First-principles data

PtNi4Ti5 [P4/mmm, no. 123] | PET-OMat-S (machine-learned potential) | bulk modulus 151 GPa
purple plague (AuAl2) [Fm-3m] | MACE-MPA-0 (machine-learned potential) | volume 18.5 Å³/atom [observed: volume = 18.00 Å³/atom (diffraction)]
Fe4MnV5 [P4/mmm, no. 123] | r2SCAN meta-GGA (remark: doubtful) | lattice constant a 2.952 Å | lattice constant c 14.80 Å | density 6.865 g/cm³ | mean distance to the nearest neighbour 2.551 Å
B6As5Sb [Cm, no. 8], biaxial ε_∥ = -2%, (001) plane | SCAN+rVV10 | theoretical smallest direct gap 1.390 eV